First-principles data

According to AM05, tetragonal TiAu2 (I4/mmm, No. 139) has a density of states within about 0.2 eV of the Fermi energy of 0.721 states/eV per atom, an average v_F of 1.852 10⁵ m/s, a near-E_F spin polarization of 19.17 % and a maximum atom-resolved spin moment of 0.199 Bohr magnetons.

According to r²SCAN, monoclinic NbZn (P21/m, No. 11) (using the MoZn cell parameters) has a density of states within about 0.2 eV of the Fermi energy of 0.582 states/eV per atom, a directionally averaged bare plasma frequency of 4.626 eV and a directionally averaged resistivity–mean free path product of 11.49 10⁻¹⁶ Ω m².

At the r2SCAN+rVV10 level, Hf2TaIrO8 (Cmm2) shows a ΔH_f of -2.92 eV per atom.

At the r²SCAN level, orthorhombic SbNbO4 (Cmc21, No. 36) ((001)-plane biaxial strain: -1.6%) shows an energy difference ΔE with respect to the unstrained lattice of 5.188 meV atom⁻¹ and a mean biaxial stress (tension positive) of -3.756 GPa.

At the r²SCAN level, NaN3 (C2/m) shows an avg. NN distance at the Na site (6 neighbors) of 2.478 Å.

At the r²SCAN level, orthorhombic manganese aluminum (Cmcm, No. 63) shows a total magnetic moment per atom of 1.57 Bohr magnetons per atom.

At the SevenNet-l3i5 (machine-learned potential) level, TiTaCu (P4/nmm) (at 6 GPa) (remark: without LO-TO splitting) shows a highest Γ-point phonon frequency of 259 cm^-1.

At the r2SCAN+rVV10 level, Hf4Ir4Bi3Sb (P-43m) shows a ΔH_f of -0.80 eV per atom.

At the r²SCAN level, tetragonal Mg2SnGeAs4 (I-4, No. 82) shows an average electron effective mass of 0.10 mₑ.

At the rVV10 level, HfTaSe2Te2 (P-3m1) shows an elastic stiffness constant C33 of 46.81 GPa, an elastic stiffness constant C44 of 13.68 GPa and a Poisson's ratio ν_H in the Hill approximation of 0.232.

At the r²SCAN level, cubic GdPd2In (Fm-3m, No. 225) ((001)-plane biaxial strain: -1%) (remark: without LO-TO splitting) shows a highest Γ-point phonon frequency of 141 cm^-1.

At the r²SCAN level, triclinic Sr2Se5S (P1, No. 1) shows a ΔH_f of -1.14 eV per atom.

According to PBEsol, cubic HfAuCuAl (F-43m, No. 216) has a K_0 of 153 GPa.

At the PBEsol level, tetragonal In6P3As2Sb (P-4m2, No. 115) shows a ΔH_f of -0.16 eV per atom.

At the r²SCAN level, tetragonal silver aluminium telluride (I-42d, No. 122) shows a theoretical density of 5.269 g/cm3, a mean nearest-neighbour (NN) spacing of 2.676 Å, a unit-cell parameter a of 6.375 Å, a unit-cell parameter c of 12.10 Å and an avg. NN distance at the Ag site (4 neighbors) of 2.799 Å. When it is measured, a = 6.309, c = 11.85 Å (chalcopyrite, 298 K).

At the Stillinger-Weber (force field) level, triclinic Zn2Cd2SSe2Te (P1, No. 1) shows an aggregate shear-wave velocity V_S of 2.417 km s⁻¹ and an elastic Debye temperature θ_D of 271.4 K.

At the TM level, RbKAg2Se2 (P4mm) shows a ΔH_f of -0.66 eV per atom.

According to PBEsol, monoclinic GaAl2BP4 (Pm, No. 6) has a ΔH_f of -0.37 eV per atom.

According to r²SCAN, tetragonal Ta4CN (I-4m2, No. 119) has a ΔH_f of -0.69 eV per atom.

At the PBEsol level, rhombohedral SrMgSe2 (R3m, No. 160) (remark: without LO-TO splitting) shows a highest Γ-point phonon frequency of 272 cm^-1.

At the HSE06+D3(BJ) level, epsilon-InSe (P-6m2) shows a theoretical band gap of 1.17 eV. As measured, it has a band gap of 1.31 eV (4 K, near-band-edge photoluminescence peak).

At the LDA level, monoclinic Al2TeS (C2/m, No. 12) shows a volume of 25.5 A^3/atom.

According to PBEsol, rhombohedral VPbO2 (R-3m, No. 166) (ε_[1-100] = +1%, uniaxial) (remark: without LO-TO splitting) has a highest Γ-point phonon frequency of 485 cm^-1.

At the HSE06 level, tetragonal Ti5Pd3 (P4/mmm, No. 123) (remark: doubtful: it includes the strain energy of another functional's geometry) shows a ΔH_f of -0.52 eV per atom.